[MACE-MPA-0 (machine-learned potential)] tetragonal CdCoOS (space group P4/nmm) (remark: doubtful: it relaxed to a cell whose proportions differ from the given one's by over 8%): atomic volume = 17.8 Å3/atom
[vdW-DF] orthorhombic InN4ScY2 (space group Cmmm), under 2 GPa: atomic volume = 13.9 Å3/atom
[r²SCAN] Li5InO4 (space group C2/m): atomic volume = 10.6 Å3/atom
[PBEsol] orthorhombic N2NbV (space group Imm2), +1.2% [001] uniaxial strain: atomic volume = 9.6 Å3/atom
[optPBE-vdW] HfZrPtSe6 (space group P3m1), +1% biaxial strain in the (0001) plane: atomic volume = 25.6 Å3/atom
[MS-B86bl] tetragonal PdTi2 (space group P4/nmm): atomic volume = 16.4 Å3/atom [observed: PdTi2 (I4/mmm): volume = 16.00 Å³/atom (diffraction)]
[r²SCAN] Si4CGe3 (space group Amm2), at 3 GPa: atomic volume = 17.9 Å3/atom
[rev-vdW-DF2] hexagonal AsBGaN (space group P-6m2), -1% equibiaxial strain in (0001): atomic volume = 16.0 Å3/atom
[vdW-DF3-opt2] ferroelectric orthorhombic hafnia: atomic volume = 11.1 Å3/atom [observed: HfO2 (P21/c): volume = 11.53 Å³/atom (diffraction)]
[PBEsol] orthorhombic indium niobate (InNbO4) (space group Pnc2): atomic volume = 12.1 Å3/atom [observed: InNbO4 (P2/c): volume = 11.96 Å³/atom (diffraction)]
[PET-MAD-S 1.6 (machine-learned potential)] Zn4S3Te (space group Cm): atomic volume = 21.7 Å3/atom
[r²SCAN] orthorhombic AsPdSb (space group Pmn21): atomic volume = 21.3 Å3/atom